1. cuprous aluminum tetrabromide [C2/m, no. 12]: PBE+D3(BJ) cell volume per atom 24.4 A^3/atom [experimental value: CuAlBr4 (P-42c): volume 29.04 Å³/atom (293 K, diffraction)]
2. KO$_{3}$Cl [Pnma, no. 62]: DFT (LDA) cell volume per atom 15.6 A^3/atom [experimental value: volume 17.35 Å³/atom (296 K, diffraction)]
3. lead zirconate titanate 50/50 [P4mm, no. 99]: DFT (LDA) (remark: doubtful) electron band mass 0.80 m_e
4. rock-salt silver(I) chloride, constrained to the NaCl lattice: GW (G0W0@PBE) calculated energy band gap 2.21 eV [experimental value: unstrained AgCl (Fm-3m): band gap 3.2 eV (298 K)]
5. LiNaClBr [R3m], +3% biaxial strain in the (0001) plane, other dimensions held: PBE0@PBE calculated energy band gap 6.28 eV
6. BiSbSTe2 [R3m]: DFT (LDA) wavenumber of the lowest-lying optical phonon at the Brillouin zone centre (negative if imaginary) 52.16 cm^-1
7. In4GaAs2Bi3 [I-4m2], on the lattice of In4GaAs2Sb3: DFT-PBE mean nearest-neighbour distance 2.733 Å, Bi-site bond length averaged over the 4 nearest neighbours 2.866 Å
8. Ta2MoCN2 [#38]: r2SCAN+rVV10 (remark: doubtful: it includes the strain energy of another functional's geometry) heat of formation -0.93 eV atom⁻¹
9. NaLi$_{2}$CuTiSe$_{4}$ [P$\bar{4}$2m, no. 111]: DFT (LDA) electron band mass 1.16 m_e
10. K3P [P63/mmc]: DFT (LDA) Hill-averaged shear modulus G$_{H}$ 9.73 GPa, E$_{Hill}$ 25.15 GPa, c$_{11}$ 36.44 GPa, c$_{12}$ 17.81 GPa, c$_{13}$ 7.13 GPa
11. LaYSc$_{2}$O$_{6}$ [Cm, no. 8], +2.25% uniaxial strain parallel to [100]: DFT-PBEsol cell volume per atom 13.2 A^3/atom
12. Sb4Se3Te3 [Pmn21], +1% biaxial strain in the (010) plane: PBE+D3(BJ) maximum first-shell bond length around antimony 3.497 Å, strain perpendicular to the (010) plane -0.945 %
13. TiSnO [P3m1, no. 156]: DFT-PBE wavenumber of the lowest-lying optical phonon at the Brillouin zone centre (negative if imaginary) 69.52 cm^-1
14. AlB$_{5}$N$_{6}$ [Amm2, no. 38]: optB88-vdW heat of formation -1.19 eV atom⁻¹
15. Sr$_{2}$HfPbO$_{6}$ [P4/mmm, no. 123]: DFT-PBE c$_{44}$ 59.92 GPa, Voigt-Reuss-Hill Poisson ratio ν$_{VRH}$ 0.265, longitudinal sound speed in the polycrystalline material 5.679 km s⁻¹, polycrystalline shear wave velocity 3.210 km s⁻¹, Debye temperature (elastic) 432.1 K
16. PbSi$_{2}$Ge$_{3}$ [P3m1, no. 156]: PET-OMat-S (machine-learned potential) heat of formation 0.19 eV atom⁻¹
17. lutetium scandium oxide [R3m, no. 160]: revPBE calculated energy band gap 2.96 eV
18. GaAlAsSb [P3m1, no. 156], under biaxial strain of +2% in the (0001) plane: PET-OMAD-S (machine-learned potential) E$_{strained}$ − E$_{unstrained}$ 7.655 meV per atom, average in-plane stress (tensile positive) 2.346 GPa
19. CsBaI$_{3}$ [Pnma, no. 62]: r2SCAN+D3(BJ) calculated lowest direct band-gap energy E$_{dir}$ 4.090 eV
20. MgZnSe$_{2}$ [P$\bar{4}$m2, no. 115]: DFT-PBEsol cell volume per atom 24.2 A^3/atom
21. Fe$_{5}$Pd$_{3}$Pt$_{2}$ [R$\bar{3}$m, no. 166]: MACE-MPA-0 (machine-learned potential) cell volume per atom 14.4 A^3/atom
22. metallic rhodium, P = 6 GPa: LAK calculated energy band gap 0.00 eV [experimental value: Rh (Fm-3m) at ambient pressure: band gap 0 eV (a metal, no gap)]
23. Sc$_{5}$InN$_{6}$ [C2/m, no. 12]: DFT (r2SCAN) calculated energy band gap 1.00 eV
24. LiCH$_{3}$O$_{3}$ [Pna2$_{1}$, no. 33]: PBE+D3(BJ) (remark: doubtful) hole eff. mass (directional harmonic avg.) 5.616 m_e
25. Ga$_{3}$AlN$_{4}$ [Cm, no. 8], under biaxial strain of -2% in the (010) plane: SevenNet-l3i5 (machine-learned potential) cell volume per atom 11.2 A^3/atom
26. CaZnBiF [P4/nmm, no. 129]: DFT-PBEsol (remark: doubtful: the cell is unstable against strain in DFT) c$_{11}$ 105.8 GPa, c$_{12}$ 22.12 GPa, c$_{13}$ 33.42 GPa, c$_{33}$ 66.51 GPa, c$_{44}$ -29.70 GPa
27. Hg$_{2}$SSe [P3m1, no. 156]: PET-MAD-S 1.6 (machine-learned potential) (remark: without LO-TO splitting) highest-frequency Γ mode without LO–TO splitting 238 cm^-1
28. Mn$_{3}$Fe$_{3}$Ga$_{2}$C$_{2}$ [P$\bar{4}$m2, no. 115]: MACE-MPA-0 (machine-learned potential) Hill-averaged shear modulus G$_{H}$ 88.97 GPa, E$_{Hill}$ 223.4 GPa, c$_{11}$ 310.5 GPa, c$_{12}$ 71.72 GPa, c$_{13}$ 75.39 GPa, c$_{33}$ 304.1 GPa
29. Fe$_{2}$CoNi$_{3}$B$_{6}$ [Amm2, no. 38]: DFT-PBE net spin moment 0.22 μB per atom
30. ScLuS$_{3}$ [R$\bar{3}$c, no. 167]: MACE-MPA-0 (machine-learned potential) (remark: without LO-TO splitting) highest-frequency Γ mode without LO–TO splitting 349 cm^-1
31. half-Heusler IrMnSb [F$\bar{4}$3m, no. 216], -1.2% uniaxial strain parallel to [001]: revPBE net spin moment 1.02 μB per atom [experimental value: unstrained IrMnSb (C1_b half-Heusler, F-43m): saturation moment per atom 1.27 μB]
32. SiGe [P2$_{1}$/m, no. 11], under biaxial strain of +2% in the (001) plane: GW (G0W0@PBEsol) calculated energy band gap 0.79 eV [experimental value: Si0.5Ge0.5 (alloy, amorphous): optical gap 1.43 eV (film, hydrogenated a-Si,Ge:H, about 50 at.% Ge, magnetron sputtered, Tauc plot)]